First-principles data

At the MACE-MPA-0 (machine-learned potential) level, AgO2 (space group Fd-3m) shows a volume of 16.1 Å3/atom.
At the GGA-PBE level, Chevrel-phase Mo6AgS8 (+0.75% uniaxial strain along [1-100]) shows a volume of 18.5 Å3/atom.
At the PET-OMat-S (machine-learned potential) level, NbRe (space group Cmmm) shows a formation energy of -0.15 eV/atom.
According to SevenNet-0 (machine-learned potential), NiAg (space group Pm-3m) has a formation energy of 0.31 eV/atom.
According to PET-OMat-S (machine-learned potential), rock-salt NbC (-0.8% biaxial strain in the (001) plane) has a volume of 11.3 Å3/atom. Experiment gives unstrained NbC (Fm-3m) a volume of 11.16 Å³/atom (diffraction).
According to LDA, TaAl2 (space group Cmmm) has a density of 8.378 g/cc, a mean distance to the closest neighbouring atom of 2.698 angstrom, a length of lattice vector a of 3.881 angstrom, a unit-cell edge length b of 12.20 angstrom, a lattice parameter c of 3.935 angstrom and a ⟨d⟩ from the Ta site to its 12 NNs of 2.814 angstrom.
At the MACE-MPA-0 (machine-learned potential) level, Tl2LiScF6 (space group Fm-3m) (at 6 GPa) shows a bulk modulus of 66 GPa.
According to r²SCAN, Hf3VN4 (space group Pm-3m) (on the lattice of Hf3TiN4) has a spin polarisation in the vicinity of the Fermi level of -2.98 %.
At the GFN1-xTB (tight binding) level, a 2D sheet of ordered W0.5Mo0.5Se2 (+4.5% biaxial strain in its plane) shows a strain-induced change in total energy of 40.37 meV per atom and an average in-plane stress (tensile positive) of 4.162 N/m.
According to vdW-DF-cx, 4H-SiC (space group P63mc) (started as P63mc (form 2)) has a theoretical minimum direct energy gap of 3.312 eV. In experiments on SiC (3C, F-43m), the smallest direct gap is 6.0 eV (298 K).
At the PBE+D3(BJ) level, BaSnF4 (space group P4/nmm) shows a theoretical minimum direct energy gap of 3.542 eV.
At the r²SCAN+D3(BJ) level, Sn5CuO6 (space group P4mm) (at 4 GPa) shows a theoretical band gap of 0.00 eV.
At the GFN1-xTB (tight binding) level, rock-salt TiN (space group Fm-3m) (+1.5% uniaxial strain along [001]) shows a lowest optical phonon frequency at Γ (imaginary shown as negative) of 246.4 cm⁻¹.
According to r²SCAN, TaWC2 (space group Pmm2) (+2% biaxial strain in the (001) plane) has an electronic density of states near the Fermi level (within about 0.2 eV) of 0.613 states/eV per atom, a mean carrier speed at the Fermi energy of 3.753 10⁵ m/s, a strain-induced change in total energy of 19.53 meV per atom and an average of the two in-plane principal stresses (tension taken as positive) of 14.06 GPa.
At the r²SCAN level, Zn2SnSiO6 (space group R3) (-2.4% biaxial strain in the (0001) plane) shows a theoretical minimum direct energy gap of 3.538 eV.
According to GGA-PBEsol, Ba2BiTaO6 (space group Pmm2) (on the lattice of Pb2BiTaO6) has an effective mass of electrons of 0.90 m_0.
According to GGA-PBEsol, Y2Sc3N5 (space group C2/m) (-3% uniaxial strain along [100]) has a length of lattice vector a of 10.53 angstrom, a unit-cell edge length b of 3.299 angstrom, a lattice parameter c of 8.031 angstrom, a density of 5.199 g/cc, a mean distance to the closest neighbouring atom of 2.237 angstrom and a shortest bond length from Y to its first coordination sphere of 2.310 angstrom.
According to SevenNet-0 (machine-learned potential), PbSi2N4 (space group I-42d) has a bulk modulus of 151 GPa.
According to GGA-PBE, ZrVN2 (space group P3m1) (on the lattice of NbVN2) has a lowest optical phonon frequency at Γ (imaginary shown as negative) of 104.3 cm⁻¹.
According to GGA-PBEsol, ThCr2Si2-type LaCo2P2 (on the lattice of SrCo2P2) has a magnetic moment per atom of 0.13 μB per atom. Experiment gives unstrained LaCo2P2 (I4/mmm) a saturation moment per atom of 0.16 μB.
At the GGA-PBE level, SnWO5 (space group I4mm) (remark: doubtful) shows a directionally averaged hole effective mass (harmonic mean) of 1.574 m_0.
At the PBE+D3(BJ) level, Hg2SeTe (space group P3m1) shows a formation energy of -0.10 eV/atom.
At the r²SCAN level, YTiAl2O6 (space group I-42m) shows a directionally averaged hole effective mass (harmonic mean) of 2.150 m_0 and a largest single-site spin moment (m_max) of 0.754 μB.
According to LDA, PtPdTe2Se2 (space group Pm) (at 1 GPa) has an electronic density of states near the Fermi level (within about 0.2 eV) of 0.425 states/eV per atom.
According to GGA-PBE, Ni4SiTi3 (space group Pm) (remark: doubtful) has an electronic density of states near the Fermi level (within about 0.2 eV) of 0.539 states/eV per atom.
At the GGA-PBEsol level, WHfSi2O8 (space group Imm2) (-1% biaxial strain in the (001) plane) (remark: doubtful: the gap is so narrow that the bands may be inverted) shows a directionally averaged hole effective mass (harmonic mean) of 2.550 m_0.
At the EAM (force field) level, A15 Zr3Au (+1% biaxial strain in the (110) plane) shows a strain-induced change in total energy of 1.038 meV per atom and an average of the two in-plane principal stresses (tension taken as positive) of 0.708 GPa.
At the rev-vdW-DF2 level, ordered Ge0.5Si0.5C (space group P-6m2) shows a volume of 15.1 Å3/atom.
According to LDA, BaCdBiF (space group P4/nmm) (+2% uniaxial strain along [001], other dimensions held) (remark: doubtful: the gap is so narrow that the bands may be crossed or inverted) has a theoretical minimum direct energy gap of 0.117 eV.
According to SevenNet-l3i5 (machine-learned potential), Ta2Nb4S15 (space group Cm) has a lowest optical phonon frequency at Γ (imaginary shown as negative) of 40.56 cm⁻¹.
At the GGA-PBEsol level, Zr3Mo4CrN8 (space group P3m1) (+1.6% uniaxial strain along [0001]) (remark: doubtful) shows a volume of 10.4 Å3/atom.
According to GGA-PBEsol, Zn2SSe (space group P-4m2) (P-4m2 order with 67% unlike pairs) has a volume of 20.8 Å3/atom.